How well do first-principles methods describe C4H8Li2O8 (P-1)?

Volume. Calculations give 8.41 Å³/atom with r²SCAN+rVV10. Experiment gives 8.76 Å³/atom (120 K, diffraction).